Calculated properties

With PET-OMAD-S (machine-learned potential), we obtain for lithium hafnate (space group C2/m) (+1% (001) biaxial strain) a mean atomic volume of 10.6 Å3/atom. With PBE+U, we obtain for Ba2RhCrO5 (space group Fmmm) a mean atomic volume of 15.5 Å3/atom. With r²SCAN+rVV10, we obtain for Ge2InSbTe5 (space group P3m1) (ε_[1-100] = +1.6%, uniaxial) a mean atomic volume of 29.8 Å3/atom. Calculations on tetragonal Ba2CoSi2O7 (NM calculation) with GGA-PBEsol yield a mean atomic volume of 15.1 Å3/atom. As measured, Ba2CoSi2O7 (P-421m) has a volume of 14.85 Å³/atom (293 K, diffraction). Calculations on Ti2Ag (space group I4/mmm) (+2% (001) biaxial strain) with rev-vdW-DF2 yield a mean atomic volume of 17.2 Å3/atom. Calculations on copper (space group Fm-3m) with GFN1-xTB (tight binding) yield a mean atomic volume of 14.0 Å3/atom. Experiment gives it a volume of 11.81 Å³/atom (diffraction). With PW91, we obtain for BC2P (space group P2221) a mean atomic volume of 8.5 Å3/atom. With PET-OMat-S (machine-learned potential), we obtain for GaAlPAs (space group P3m1) (-0.5% (0001) biaxial strain) a mean atomic volume of 22.1 Å3/atom. With PET-OMAD-S (machine-learned potential), we obtain for YIn2AlN4 (space group I4/mmm) a mean atomic volume of 12.1 Å3/atom. With rev-vdW-DF2, we obtain for Ga3SbB2N6 (space group P3m1) a mean atomic volume of 11.7 Å3/atom. With revPBE, we obtain for InGaAlN3 (space group Imm2) a mean atomic volume of 10.6 Å3/atom. Calculations on rock-salt sodium iodide (+2.4% (001) biaxial strain) with MACE-MPA-0 (machine-learned potential) yield a mean atomic volume of 36.1 Å3/atom. Experimentally, unstrained NaI (Fm-3m) has a volume of 33.90 Å³/atom (diffraction). With GGA-PBE, we obtain for ScAl2N3 (space group P63mc) a mean atomic volume of 11.9 Å3/atom. Calculations on Au7Ag3Sn2Bi3 (space group P3m1) (at p = 4.5 GPa) with PET-OMat-S (machine-learned potential) yield a mean atomic volume of 22.4 Å3/atom. Calculations on Ta4AlTe4Se4 (space group F-43m) with GGA-PBEsol yield a mean atomic volume of 24.6 Å3/atom. With PET-OMAD-S (machine-learned potential), we obtain for zirconium disulfide (space group Fm-3m) a mean atomic volume of 19.6 Å3/atom. With PET-OMat-S+D3(BJ) (machine-learned potential), we obtain for WMoSe4 (space group P-6m2) (+0.5% (0001) biaxial strain) a mean atomic volume of 20.0 Å3/atom. Calculations on Hf2GeSiO8 (space group I-4m2) with MACE-MPA-0 (machine-learned potential) yield a mean atomic volume of 11.4 Å3/atom. Calculations on Zn4SeTe3 (space group I-42m) with r²SCAN yield a mean atomic volume of 27.0 Å3/atom. Calculations on Mn2CoO3 (space group P-3m1) with GGA-PBE yield a mean atomic volume of 10.4 Å3/atom. With LDA, we obtain for cubic strontium titanate (-1% (001) biaxial strain) a mean atomic volume of 11.4 Å3/atom. As measured, unstrained SrTiO3 (Pm-3m) has a volume of 11.85 Å³/atom (diffraction). Calculations on tetragonal silicon disulfide with GGA-PBE yield a mean atomic volume of 23.1 Å3/atom. Experimentally, it has a volume of 21.34 Å³/atom (diffraction). With r²SCAN, we obtain for thallium arsenic selenide (space group R3m) a mean atomic volume of 30.1 Å3/atom. In the lab, it shows a volume of 28.50 Å³/atom (diffraction). With GGA-PBE, we obtain for CoSi (space group P63/mmc) a mean atomic volume of 12.4 Å3/atom.